DFT results

DFT (r2SCAN) predicts that orthorhombic AlGe₂Mn₅ (space group Cmcm, no. 63) has a site magnetic moment (max.) of 3.49 μ_B, a μ_0M_s of 1.59 T, an absolute value of the spin polarization at EF of 44 % and a FM stabilisation energy against the most favourable competing order of 7 meV per magnetic atom.
r2SCAN+U predicts that triclinic MnMo₅O₁₂ (space group P1̄, no. 2) has a site magnetic moment (max.) of 3.64 μ_B, a μ_0M_s of 0.74 T, an absolute value of the spin polarization at EF of 100 % and a FM stabilisation energy against the most favourable competing order of 33 meV per magnetic atom.
r2SCAN+U gives monoclinic As₂FeGaO₈ (space group P2/m, no. 10) a site magnetic moment (max.) of 3.98 μ_B, a μ_0M_s of 0.00 T and a FM stabilisation energy against the most favourable competing order of -8 meV per magnetic atom.
DFT-PBE gives monoclinic Br₃Ca₂Cl₃V (space group P2/m, no. 10) a site magnetic moment (max.) of 2.45 μ_B, a μ_0M_s of 0.12 T and a FM stabilisation energy against the most favourable competing order of 0.0 meV per magnetic atom.
r2SCAN+U predicts that KMn(CO3)F (space group P-6c2) has a site magnetic moment (max.) of 4.21 μ_B, a μ_0M_s of 0.00 T and a FM stabilisation energy against the most favourable competing order of -14 meV per magnetic atom.
DFT (r2SCAN) gives hexagonal Be₅N₃Ni (space group P6̄m2, no. 187) a site magnetic moment (max.) of 0.24 μ_B, a μ_0M_s of 0.03 T, an absolute value of the spin polarization at EF of 33 % and a FM stabilisation energy against the most favourable competing order of 8.3 meV per magnetic atom.
DFT (r2SCAN) predicts that monoclinic Li₂O₅V₂Zr (space group C2/m, no. 12) has a site magnetic moment (max.) of 1.95 μ_B, a μ_0M_s of 0.00 T and a FM stabilisation energy against the most favourable competing order of -299 meV per magnetic atom.
r2SCAN+U+rVV10 gives rhodochrosite (CMnO₃) a site magnetic moment (max.) of 4.29 μ_B, a μ_0M_s of 0.00 T and a FM stabilisation energy against the most favourable competing order of -12 meV per magnetic atom. In experiments on it, the ordered moment is 5 μB (calcite, for Mn).
DFT-PBE gives orthorhombic Fe₂MnSb₂Ti (space group Pmm2, no. 25) a site magnetic moment (max.) of 2.56 μ_B, a μ_0M_s of 0.00 T, an absolute value of the spin polarization at EF of 0.0 % and a FM stabilisation energy against the most favourable competing order of -56 meV per magnetic atom.
DFT (r2SCAN) gives RbSrRuO4 (space group P4/nmm) a site magnetic moment (max.) of 1.29 μ_B, a μ_0M_s of 0.00 T and a FM stabilisation energy against the most favourable competing order of -87 meV per magnetic atom.
r2SCAN+U predicts that BaNd2FeO5 (space group I4/mcm) (remark: 4f moments left out) has a site magnetic moment (max.) of 3.22 μ_B, a μ_0M_s of 0.00 T and a FM stabilisation energy against the most favourable competing order of -9 meV per magnetic atom.
DFT (r2SCAN) predicts that orthorhombic CoFe₂S₄ (space group Pban, no. 50) has a site magnetic moment (max.) of 3.26 μ_B, a μ_0M_s of 0.00 T and a FM stabilisation energy against the most favourable competing order of -128 meV per magnetic atom.
r2SCAN+U gives hexagonal Cs₂MnO₆Te (space group P6̄m2, no. 187) a site magnetic moment (max.) of 2.55 μ_B, a μ_0M_s of 0.00 T and a FM stabilisation energy against the most favourable competing order of -103 meV per magnetic atom.
DFT (r2SCAN) gives tetragonal Co₇P₂W (space group I4/mmm, no. 139) a site magnetic moment (max.) of 1.11 μ_B, a μ_0M_s of 0.19 T, an absolute value of the spin polarization at EF of 11 % and a FM stabilisation energy against the most favourable competing order of 14.9 meV per magnetic atom.
r2SCAN+U gives cubic FeNaO₂ (space group Fd3̄m, no. 227) a site magnetic moment (max.) of 4.02 μ_B, a μ_0M_s of 0.00 T and a FM stabilisation energy against the most favourable competing order of -1.8 meV per magnetic atom. Experimentally, FeNaO2 (R-3m) has a saturation moment per atom of 1.25 μB (in a saturating field, pulsed-field magnetization to 25 T). Experimentally, FeNaO2 (β, Pna21) has an ordered moment of 4.2 μB (for Fe, 290 K).
DFT-PBE predicts that Cu2Sb-type AsMn₂ has a site magnetic moment (max.) of 3.11 μ_B, a μ_0M_s of 0.00 T, an absolute value of the spin polarization at EF of 0.0 % and a FM stabilisation energy against the most favourable competing order of -77.2 meV per magnetic atom. Measurements on it find an ordered moment of 3.5 μB (for Mn, neutron powder diffraction).
DFT-PBE gives orthorhombic FeKO₂ (space group Pna2₁, no. 33) a site magnetic moment (max.) of 3.19 μ_B, a μ_0M_s of 0.00 T and a FM stabilisation energy against the most favourable competing order of -655 meV per magnetic atom. In the lab, FeKO2 (Pbca) shows an ordered moment of 3.91 μB (for Fe).
DFT (r2SCAN) predicts that trigonal Ag₇Cr₂F₉ (space group P3̄, no. 147) has a site magnetic moment (max.) of 2.33 μ_B, a μ_0M_s of 0.00 T, an absolute value of the spin polarization at EF of 0.0 % and a FM stabilisation energy against the most favourable competing order of -25 meV per magnetic atom.
DFT (r2SCAN) gives tetragonal MnN₂Si (space group I4̄2d, no. 122) a site magnetic moment (max.) of 3.64 μ_B, a μ_0M_s of 0.00 T and a FM stabilisation energy against the most favourable competing order of -412 meV per magnetic atom.
r2SCAN+rVV10 predicts that orthorhombic Li₅O₈V₃ (space group F222, no. 22) has a site magnetic moment (max.) of 1.11 μ_B, a μ_0M_s of 0.18 T and a FM stabilisation energy against the most favourable competing order of -18 meV per magnetic atom.
DFT (r2SCAN) predicts that trigonal Ca₂F₆Fe (space group P3̄m1, no. 164) has a site magnetic moment (max.) of 3.53 μ_B and a μ_0M_s of 0.00 T.
DFT (r2SCAN) gives tetragonal Fe₄Pd₂Y (space group P4₂/mnm, no. 136) a site magnetic moment (max.) of 3.07 μ_B, a μ_0M_s of 1.26 T, an absolute value of the spin polarization at EF of 23 % and a FM stabilisation energy against the most favourable competing order of 124 meV per magnetic atom.
r2SCAN+rVV10 predicts that Li2MnTe2 (space group P-3m1) has a site magnetic moment (max.) of 4.56 μ_B, a μ_0M_s of 0.00 T and a FM stabilisation energy against the most favourable competing order of -4.2 meV per magnetic atom.
r2SCAN+rVV10 predicts that tetragonal AlFeO₄Tl₂ (space group I4̄, no. 82) has a site magnetic moment (max.) of 3.68 μ_B, a μ_0M_s of 0.00 T and a FM stabilisation energy against the most favourable competing order of -6 meV per magnetic atom.